{"formula": "CoFeB", "sg": "Ima2", "case": "-1.6% biaxial strain in the (001) plane", "xc": "MACE-MPA-0 (machine-learned potential)", "volume [Å³ per atom]": 8.6}
{"formula": "ZrTaW2Si8", "sg": "C222", "xc": "GGA-PBEsol", "volume [Å³ per atom]": 14.3}
{"formula": "InGaNAs", "sg": "P3m1", "xc": "GGA-PBEsol", "volume [Å³ per atom]": 18.9}
{"formula": "WSTe", "sg": "P3m1", "xc": "rVV10", "volume [Å³ per atom]": 22.4}
{"formula": "In7P4As2Sb", "sg": "Cm", "xc": "PBE+D3(BJ)", "volume [Å³ per atom]": 28.0}
{"formula": "HgZn2S3", "sg": "P3m1", "case": "-1% biaxial strain in the (0001) plane", "xc": "r²SCAN", "volume [Å³ per atom]": 21.3}
{"formula": "Fe3CoNi2", "sg": "P4/mmm", "case": "+1% biaxial strain in the (001) plane", "xc": "GGA-PBE", "volume [Å³ per atom]": 11.4}
{"formula": "GaIn4P5", "sg": "Imm2", "case": "at 0.5 GPa", "xc": "GGA-PBE", "volume [Å³ per atom]": 25.2}
{"formula": "Ba2PrMn3O9", "sg": "P-3c1", "xc": "PBE+U", "volume [Å³ per atom]": 12.4}
{"formula": "Sr2HfSnO6", "sg": "I4/m", "xc": "GGA-PBEsol", "volume [Å³ per atom]": 13.4}
{"formula": "6H-carborundum", "sg": "P6_3mc", "case": "started as P63mc (form 1)", "xc": "non-SCC DFTB (tight binding)", "volume [Å³ per atom]": 10.5, "expt.": "volume = 10.36 Å³/atom (6-layer polytype, diffraction)"}
{"formula": "Ga2B3N3As2", "sg": "Cm", "case": "at 2 GPa", "xc": "GGA-PBE", "volume [Å³ per atom]": 11.1}
{"formula": "In3AlSb3As", "sg": "Pmmm", "case": "+1.6% uniaxial strain along [100]", "xc": "SevenNet-0 (machine-learned potential)", "volume [Å³ per atom]": 26.6}
{"formula": "Sn2GeSiO8", "sg": "C2/m", "xc": "rigid-ion Morse (force field)", "volume [Å³ per atom]": 10.4}
{"formula": "HgRuP2", "sg": "R3m", "xc": "r²SCAN", "volume [Å³ per atom]": 20.7}
{"formula": "Hf2SnSiO8", "sg": "Cmm2", "case": "+0.75% biaxial strain in the (010) plane", "xc": "MACE-MPA-0 (machine-learned potential)", "volume [Å³ per atom]": 11.5}
{"formula": "Sc3In2N5", "sg": "I4/mmm", "case": "+0.75% biaxial strain in the (110) plane", "xc": "GGA-PBEsol", "volume [Å³ per atom]": 11.9}
{"formula": "W2GeSi3", "sg": "Pm", "case": "-3% uniaxial strain along [001]", "xc": "SevenNet-l3i5 (machine-learned potential)", "volume [Å³ per atom]": 13.9}
{"formula": "copper", "case": "at 7.5 GPa", "xc": "LDA", "volume [Å³ per atom]": 10.7, "expt.": "Cu (Fm-3m) at ambient pressure: volume = 11.79 Å³/atom (293 K, diffraction)"}
{"formula": "TiTaO4", "sg": "Cmmm", "xc": "LDA", "volume [Å³ per atom]": 10.8}
{"formula": "Sr3GeS", "sg": "P3m1", "xc": "SevenNet-l3i5 (machine-learned potential)", "volume [Å³ per atom]": 34.4}
{"formula": "WMoN", "sg": "I4_1md", "case": "-2% uniaxial strain along [110]", "xc": "GGA-PBEsol", "volume [Å³ per atom]": 11.8}
{"formula": "Ba2LaTaO6", "sg": "R-3", "xc": "MACE-MPA-0 (machine-learned potential)", "volume [Å³ per atom]": 16.6}
{"formula": "KSnS2", "sg": "R-3m", "case": "+1% uniaxial strain along [0001]", "xc": "PET-OMat-S (machine-learned potential)", "volume [Å³ per atom]": 26.2, "expt.": "unstrained KSnS2 (R-3m): volume = 24.89 Å³/atom (diffraction)"}
{"formula": "WMo6CrN8", "sg": "Pm", "case": "+2% biaxial strain in the (001) plane", "xc": "LDA", "volume [Å³ per atom]": 9.8}
{"formula": "Ga3PSb2", "sg": "I-4m2", "xc": "LDA", "volume [Å³ per atom]": 24.9}
{"formula": "FeCoPtNi", "sg": "Pmmm", "case": "-2.4% biaxial strain in the (010) plane", "xc": "EAM (force field)", "volume [Å³ per atom]": 11.6}
{"formula": "rock-salt zirconium(III) nitride", "case": "+0.75% uniaxial strain along [001]", "xc": "PET-OMAD-S (machine-learned potential)", "volume [Å³ per atom]": 11.8, "expt.": "unstrained ZrN (Fm-3m): volume = 11.99 Å³/atom (diffraction)"}
{"formula": "Pb4S2SeTe", "sg": "Pm", "xc": "rev-vdW-DF2", "volume [Å³ per atom]": 29.6}
{"formula": "CuScO2", "sg": "P63mc", "case": "at 2.5 GPa", "xc": "GGA-PBEsol", "volume [Å³ per atom]": 11.5, "expt.": "CuScO2 (P63/mmc) at ambient pressure: volume = 12.78 Å³/atom (200 K, diffraction)"}
{"formula": "Mo2S3Se", "sg": "P3m1", "xc": "GFN1-xTB (tight binding)", "remark": "doubtful: it relaxed to a cell whose proportions differ from the given one's by over 8%", "volume [Å³ per atom]": 18.5}
{"formula": "MgZnHfSiO6", "sg": "R3", "xc": "GGA-PBE", "volume [Å³ per atom]": 10.3}